According to GFN1-xTB (tight binding), zinc-blende Si₀.₅Sn₀.₅ has a Hill-averaged shear modulus GH of 24.47 GPa, a Young's modulus (Voigt–Reuss–Hill average) of 65.09 GPa, a total energy with respect to the P3m1 structure of 84.82 meV atom⁻¹, a Poisson's ratio νH in the Hill approximation of 0.330, an estimated Vickers hardness (empirical correlation) of 3.695 GPa and a longitudinal sound velocity vl (polycrystalline) of 4.660 km/s. At the MACE-MPA-0 (machine-learned potential) level, PdRuMn₆ [P6̄m2, no. 187] shows a Hill-averaged shear modulus GH of 73.31 GPa, a Young's modulus (Voigt–Reuss–Hill average) of 164.0 GPa, a C11 of 196.9 GPa, a C12 of 34.46 GPa, a C13 of 0.76 GPa and a C33 of 182.9 GPa. At the SevenNet-0 (machine-learned potential) level, PbTiBa₂O₆ [P4/mmm, no. 123] shows a Hill-averaged shear modulus GH of 75.74 GPa, a Young's modulus (Voigt–Reuss–Hill average) of 187.2 GPa, a C11 of 218.0 GPa, a C12 of 65.16 GPa, a C13 of 66.48 GPa and a C33 of 232.4 GPa. At the PET-OMAD-S (machine-learned potential) level, TaN (tantalum mononitride) [P6₃/mmc, no. 194] shows a Hill-averaged shear modulus GH of 196.8 GPa, a Young's modulus (Voigt–Reuss–Hill average) of 488.8 GPa, a C11 of 524.7 GPa, a C12 of 202.6 GPa, a C13 of 175.0 GPa and a C33 of 701.2 GPa. In the lab, TaN (hexagonal) shows a Young's modulus of 590 GPa. At the PET-MAD-S 1.6 (machine-learned potential) level, AuCu3-type Pd₃Lu shows a Hill-averaged shear modulus GH of 53.39 GPa, a Young's modulus (Voigt–Reuss–Hill average) of 140.4 GPa, a C11 of 185.2 GPa, a C12 of 96.61 GPa, a C44 of 60.47 GPa and a Poisson's ratio νH in the Hill approximation of 0.315. According to PBE, CaTiO₃ (calcium titanium oxide) [Pm3̄m, no. 221] (with the lattice vectors of SrTiO₃) has a Hill-averaged shear modulus GH of 92.65 GPa, a Young's modulus (Voigt–Reuss–Hill average) of 229.2 GPa, a C11 of 273.6 GPa, a C12 of 81.16 GPa and a C44 of 90.36 GPa. As measured, unstrained CaTiO3 (Pnma) has a shear modulus of 105.5 GPa (polycrystal, pulse-echo ultrasonics). According to PET-OMat-S (machine-learned potential), Hg₃SSeTe [P3m1, no. 156] has a Hill-averaged shear modulus GH of 13.82 GPa, a Young's modulus (Voigt–Reuss–Hill average) of 37.10 GPa, a C11 of 57.10 GPa, a C12 of 31.98 GPa, a C13 of 26.12 GPa and a C33 of 69.32 GPa. At the PBE level, SOD-magnesia shows a Hill-averaged shear modulus GH of 34.61 GPa, a Young's modulus (Voigt–Reuss–Hill average) of 92.54 GPa and an energy relative to the rock-salt phase of 135.2 meV atom⁻¹. In experiments on MgO (periclase, Fm-3m), the shear modulus is 131 GPa (298 K, VRH aggregate from single-crystal moduli). In experiments on MgO (rock-salt, Fm-3m), the Young's modulus is 300 GPa. According to PET-MAD-S 1.6+D3(BJ) (machine-learned potential), Ca₄CBr₄ [I4/mmm, no. 139] has a Hill-averaged shear modulus GH of 26.96 GPa, a Young's modulus (Voigt–Reuss–Hill average) of 67.79 GPa, a C11 of 85.60 GPa, a C12 of 21.74 GPa, a C13 of 36.36 GPa and a C33 of 60.04 GPa. At the PET-OMAD-S (machine-learned potential) level, V₂CdZnO₇ [C2/m, no. 12] (C2 ordering, 67% unlike pairs) shows a Hill-averaged shear modulus GH of 23.20 GPa, a Young's modulus (Voigt–Reuss–Hill average) of 64.32 GPa, a Γ-point frequency of the computational cell's topmost phonon branch of 895.3 1/cm, a relative energy taking the C2 atomic ordering with 100% unlike-species pairs as zero of -1.694 meV atom⁻¹, a Poisson's ratio νH in the Hill approximation of 0.386 and a longitudinal sound velocity vl (polycrystalline) of 5.227 km/s. According to PBE, ReO3-type tungsten(VI) oxide has a Hill-averaged shear modulus GH of 126.9 GPa, a Young's modulus (Voigt–Reuss–Hill average) of 322.1 GPa, a C11 of 610.0 GPa, a C12 of 43.26 GPa and a C44 of 69.10 GPa. According to LDA, ordered Si₀.₅Ge₀.₅ [P3m1, no. 156] has a Hill-averaged shear modulus GH of 60.28 GPa, a Young's modulus (Voigt–Reuss–Hill average) of 146.5 GPa, a C11 of 176.3 GPa, a C12 of 48.93 GPa and a C13 of 29.41 GPa. According to SevenNet-0 (machine-learned potential), IrTaO₄ [Pmn2₁, no. 31] has a Hill-averaged shear modulus GH of 53.19 GPa, a Young's modulus (Voigt–Reuss–Hill average) of 146.9 GPa, a Poisson's ratio νH in the Hill approximation of 0.381, a longitudinal sound velocity vl (polycrystalline) of 5.173 km/s, a shear sound speed (polycrystalline) of 2.267 km/s and an elastic Debye temperature θD of 335.8 K. At the PET-OMAD-S (machine-learned potential) level, ordered TaSi₀.₇₅Ge₀.₂₅ [Cmmm, no. 65] shows a Hill-averaged shear modulus GH of 63.23 GPa and a Young's modulus (Voigt–Reuss–Hill average) of 169.8 GPa. According to SevenNet-0+D3(BJ) (machine-learned potential), Bi₃PO₇ [P1̄, no. 2] has a Hill-averaged shear modulus GH of 42.71 GPa, a Young's modulus (Voigt–Reuss–Hill average) of 110.5 GPa, a Poisson's ratio νH in the Hill approximation of 0.294, a longitudinal sound velocity vl (polycrystalline) of 4.059 km/s, a shear sound speed (polycrystalline) of 2.194 km/s and an elastic Debye temperature θD of 309.3 K. According to LDA, ScGaN2 [P4/mmm] (on the lattice of ScInN2) has a Hill-averaged shear modulus GH of 90.16 GPa, a Young's modulus (Voigt–Reuss–Hill average) of 215.2 GPa, a C11 of 293.9 GPa, a C12 of -21.48 GPa, a C13 of 87.23 GPa and a C33 of 160.9 GPa. According to PET-OMat-S (machine-learned potential), W₂TiHfSi₄ [Pm, no. 6] has a Hill-averaged shear modulus GH of 92.52 GPa and a Young's modulus (Voigt–Reuss–Hill average) of 236.8 GPa. According to PET-MAD-S 1.6 (machine-learned potential), GaBi [F-43m] (on the lattice of GaSb) has a Hill-averaged shear modulus GH of 24.42 GPa, a Young's modulus (Voigt–Reuss–Hill average) of 65.23 GPa, a C11 of 85.89 GPa, a C12 of 56.13 GPa, a C44 of 34.05 GPa and a Poisson's ratio νH in the Hill approximation of 0.335. At the PET-OMat-S (machine-learned potential) level, ordered AlP₀.₆As₀.₄ [R3m, no. 160] shows a Hill-averaged shear modulus GH of 43.54 GPa, a Young's modulus (Voigt–Reuss–Hill average) of 109.5 GPa, a Poisson's ratio νH in the Hill approximation of 0.258, an estimated Vickers hardness (empirical correlation) of 6.575 GPa, a longitudinal sound velocity vl (polycrystalline) of 6.827 km/s and a shear sound speed (polycrystalline) of 3.899 km/s. At the MACE-MPA-0 (machine-learned potential) level, PbGaLu [Imma, no. 74] shows a Hill-averaged shear modulus GH of 16.49 GPa and a Young's modulus (Voigt–Reuss–Hill average) of 43.23 GPa. According to SevenNet-0 (machine-learned potential), W₃TiC₂ [P6₃/mmc, no. 194] has a Hill-averaged shear modulus GH of 23.92 GPa, a Young's modulus (Voigt–Reuss–Hill average) of 68.60 GPa, a C11 of 210.4 GPa, a C12 of 171.3 GPa, a C13 of 143.3 GPa and a C33 of 220.5 GPa. According to PET-MAD-S 1.6+D3(BJ) (machine-learned potential), ordered Sc₀.₈Ga₀.₂N [I4/mmm, no. 139] has a Hill-averaged shear modulus GH of 162.2 GPa, a Young's modulus (Voigt–Reuss–Hill average) of 386.7 GPa, a C11 of 431.2 GPa, a C12 of 69.64 GPa, a C13 of 118.3 GPa and a C33 of 406.5 GPa. At the PBEsol level, InSb (indium(III) antimonide) [F4̄3m, no. 216] (with the lattice vectors of GaSb) shows a Hill-averaged shear modulus GH of 16.72 GPa, a Young's modulus (Voigt–Reuss–Hill average) of 47.53 GPa, a C11 of 113.4 GPa, a C12 of 93.58 GPa and a C44 of 23.75 GPa. Experimentally, unstrained InSb (zincblende, F-43m) has a shear modulus of 24.2 GPa (isotropic polycrystal average) and a Young's modulus of 61.9 GPa (isotropic polycrystal average). According to SevenNet-0 (machine-learned potential), BaSrAl8 [Cmmm] has a Hill-averaged shear modulus GH of 14.05 GPa, a Young's modulus (Voigt–Reuss–Hill average) of 38.34 GPa, a Poisson's ratio νH in the Hill approximation of 0.364, a longitudinal sound velocity vl (polycrystalline) of 4.558 km/s, a shear sound speed (polycrystalline) of 2.107 km/s and an elastic Debye temperature θD of 248.0 K.